At the HSE level, Na₂YBiO₄ (P2/m, monoclinic) shows a transverse elastic wave velocity in the polycrystal of 2.841 km/s and a θD^el of 386.1 K.
At the r²SCAN level, CsKNb2O6 (R3m) shows an average ε∞ of 4.582, a mean long-wavelength refractive index of 2.141 and an optical anisotropy Δn (ne − no) of -0.156.
At the HSE level, Na3BiS4 (I-42m) shows a calculated lowest direct bandgap of 2.439 eV.
At the r²SCAN level, BeCdSeTe (Cc, monoclinic) shows an atomic volume of 25.1 Å^3/atom.
At the DFT-LDA level, K₂SnBrI₃ (Immm, orthorhombic) (remark: without LO-TO splitting) shows an ω_max(Γ) of 131 1/cm.
According to SCAN+rVV10, Mg₆Ir₂Rh (P3̄m1, trigonal) has a DOS within ~0.2 eV of EF of 0.328 states/eV per atom.
According to v2-sregTM, CdGa (P6̄m2, hexagonal) (keeping the MgGa lattice) (remark: doubtful) has a Fermi velocity averaged over the Fermi surface of 12.81 10⁵ m/s.
At the DFT-LDA level, HfVF6 (Fm-3m) shows a maximum local spin moment of 2.587 Bohr magnetons.
At the r2SCAN+SOC level, Hf₂GaC (P6₃/mmc, hexagonal) shows a heat of formation of -0.88 eV atom⁻¹.
According to rMS-RPBEl, Sc3Mo (Immm) has a heat of formation of 0.22 eV atom⁻¹.
According to HSE, CdMg₂S₂Se (R3m, rhombohedral) (at a pressure of 2 GPa) has a unit-cell parameter a of 4.073 angstrom, a c-axis lattice parameter of 29.97 angstrom, a ρ of 3.518 g/cm³, an average nearest-neighbor distance ⟨dNN⟩ of 2.474 angstrom, a minimum distance from Mg to its nearest neighbors of 2.432 angstrom and a maximum distance from Mg to its first-shell neighbors of 2.549 angstrom.
At the Stillinger-Weber (force field) level, ordered CdS₀.₆₂₅Te₀.₃₇₅ (P3m1, trigonal) shows a bulk modulus of 52 GPa.
According to PBEsol+D3(BJ), antifluorite Li₂Te has a min. optical phonon freq. at Γ (imag. as negative) of 292.8 1/cm.
According to r²SCAN, Rb₂FeRuO₆ (R3m, rhombohedral) has a DOS within ~0.4 eV of EF of 0.202 states/eV per atom, a spin polarization near EF of 6.92 %, a maximum phonon frequency at Γ (simulation cell) of 700.5 1/cm and a maximum local spin moment of 1.644 Bohr magnetons.
According to rVV10, Hf₃SSeTe₄ (P3m1, trigonal) has an atomic volume of 28.9 Å^3/atom.
According to r²SCAN, Li₂O (Pnma, orthorhombic) (under uniaxial strain of +0.5% in the [010] direction) has a min. optical phonon freq. at Γ (imag. as negative) of 158.0 1/cm, an average ε∞ of 2.867 and a mean long-wavelength refractive index of 1.693. Measurements on unstrained Li2O (Fm-3m) find an electronic permittivity of 2.68 (infrared reflectivity) and a refractive index of 1.644 (at 589 nm, handbook value).
At the WC level, InNbO₄ (F4̄3m, cubic) (keeping the YNbO₄ lattice) shows a min. optical phonon freq. at Γ (imag. as negative) of 115.7 1/cm.
According to r2SCAN+rVV10, Pt9Al2Ga (P-3m1) (remark: doubtful: it includes the strain energy of another functional's geometry) has a heat of formation of -0.64 eV atom⁻¹.
At the GGA-PBEsol level, HfNb₂Mo₃ (Cmmm, orthorhombic) shows a min. optical phonon freq. at Γ (imag. as negative) of 59.22 1/cm, a λe-ph of 0.698 and an electron mean free path at 300 K of 6.344 nm.
According to PET-MAD-S 1.6 (machine-learned potential), Ca2MgS3 (P-3m1) has a min. optical phonon freq. at Γ (imag. as negative) of 128.5 1/cm.
According to r²SCAN, ScCo₂Ag (P4/mmm, tetragonal) has a magnetic moment of 0.50 μB per atom.
At the rVV10 level, Mg₂Al₂S₂Se₃ (P3̄m1, trigonal) shows a min. optical phonon freq. at Γ (imag. as negative) of 38.61 1/cm.
According to GGA-PBEsol, YScIn₂N₄ (P4/mmm, tetragonal) (+3.6% biaxial (001) strain at constant perpendicular cell length) has an elastic strain energy of 37.82 meV per atom and a ⟨σ∥⟩ (tension positive) of 11.95 GPa.
According to r2SCAN+D3(BJ), chalcopyrite AgAlS₂ (I4̄2d, tetragonal) (at a pressure of 1 GPa) has an atomic volume of 20.6 Å^3/atom. In experiments on AgAlS2 (I-42d) at ambient pressure, the volume is 20.80 Å³/atom (diffraction).
At the PET-OMat-S+D3(BJ) (machine-learned potential) level, BeMgSn₂As₄ (I4̄2m, tetragonal) shows an atomic volume of 24.4 Å^3/atom.
According to DFT-LDA, ordered Mg₂Sn₀.₅Ge₀.₅ (P4/mmm, tetragonal) has an E_mix (ref. Mg₂Ge and Mg₂Sn, both Fm3̄m) of 15.29 meV per atom.
At the HSE level, Ba3ZnCdSb4 (Cm) shows a heat of formation of -0.90 eV atom⁻¹.
According to HSE, InTiPt6 (P4/mmm) has a bulk modulus of 236 GPa.
At the PET-OMat-S+D3(BJ) (machine-learned potential) level, Al2Se3 (R-3m) shows an atomic volume of 21.1 Å^3/atom. Measurements on Al2Se3 (Cc) find a volume of 24.63 Å³/atom (diffraction).
At the GGA-PBEsol level, Ga₃PAsSb (P3m1, trigonal) shows a heat of formation of -0.23 eV atom⁻¹.
At the MACE-MPA-0+D3(BJ) (machine-learned potential) level, Cd₂TiO₄ (C2/m, monoclinic) shows a Voigt–Reuss–Hill shear modulus of 41.75 GPa, a Hill-averaged Young's modulus of 113.2 GPa, a Poisson's ratio (Voigt–Reuss–Hill average) of 0.356, a longitudinal sound speed in the polycrystalline material of 5.324 km/s, a transverse elastic wave velocity in the polycrystal of 2.519 km/s and a θD^el of 367.2 K.
According to r²SCAN, ordered Ge₀.₅Si₂.₅C (Amm2, orthorhombic) (at a pressure of 3 GPa) (remark: without LO-TO splitting) has an ω_max(Γ) of 650 1/cm.